Simulation summary

| Compound | Space group | Case | Method | Result | measured |
|---|---|---|---|---|---|
| Ti2Sn3O10 | Pca21 | - | HSE06, on the structure from r²SCAN | ion-clamped dielectric constant from the HSE06 hybrid functional 4.52 | - |
| trigonal Rb6Ba2Pd | #164 | - | r²SCAN+rVV10, from the Fermi surface | ⟨ωp⟩ 3.20 eV | - |
| trigonal Ba3Al2HfO8 | #164 | - | r²SCAN | net magnetic moment μ 0.00 μB per atom | - |
| 2H delafossite AgCoO2 | - | - | r²SCAN+U | bulk modulus B0 188 GPa | - |
| (10-11)-oriented trigonal CaSn5 surface | #164 | - | r²SCAN | specific surface energy 0.39 J m-2 | - |
| monoclinic Ga2OF4 | #14 | - | r²SCAN | ΔEf -2.67 eV per atom | - |
| Ti4SiAs3 | P-6m2 | (10-13) surface | r²SCAN | specific surface energy 1.34 J m-2 | - |
| cubic Ru2HfSi | #225 | temperature: 300 | Boltzmann equation in r²SCAN+rVV10 | isotropically averaged lattice contribution to the thermal conductivity at room temperature (vdW-corrected r2SCAN) 17.0 W m-1 K-1; smallest eigenvalue of the κL tensor at room temperature (r2SCAN-BTE) 16.99 W m-1 K-1; ratio of maximum to minimum directional lattice thermal conductivity at room temperature from the Boltzmann transport equation with the r2SCAN functional 1.00; average phonon linewidth-to-frequency ratio at room temperature from the Boltzmann transport equation with r2SCAN 0.54 %; fraction of the phonon thermal conductivity carried by interband tunneling at room temperature (r2SCAN BTE) 0.77 % | - |
| Pd2HfS6 | R-3m | start: HSE06, carriers: electrons | G0W0 from HSE06 | minimum eigenvalue of the G0W0 electron effective mass tensor 0.45 mₑ; G0W0 electron effective mass along the heaviest direction 1.18 mₑ; assured electron density-of-states effective mass (G0W0) 2.02 mₑ; electron Fermi-surface complexity factor from one-shot GW 7.3; assured electron complexity factor (G0W0) 6.8 | - |
| trigonal CaMg2Hg6 | #164 | - | GGA-PBEsol | ρ_calc 10.57 g/cc; energy relative to competing phases 38 meV/atom; electronic DOS g(EF) 0.36 per eV per atom | - |
| trigonal Ga2BiSb2 | #156 | nonmagnetic calculation | r²SCAN | average volume per atom 30.4 Å³/atom | - |
| cooperite (PtS) | - | - | r²SCAN with the gap of HSE06, with independent particles | imaginary refractive index k of the film at 193 nm 1.33; 193 nm refractive index (RI) of the film 2.06 | - |
| monoclinic VO(SO4) | #5 | - | r²SCAN+U | average volume per atom 11.3 Å³/atom | VO(SO4) (Pnma): volume = 11.70 Å³/atom (292 K, diffraction) |
| tetragonal Al2IrO6 | #136 | - | r²SCAN | ΔEf -2.13 eV per atom | - |
| orthorhombic RbAgCu2Cl4 | #23 | - | HSEsol | average volume per atom 25.9 Å³/atom | - |
| monoclinic Ag5Mn4Ga5CrTe15 | #8 | - | r²SCAN | bulk modulus B0 44 GPa | - |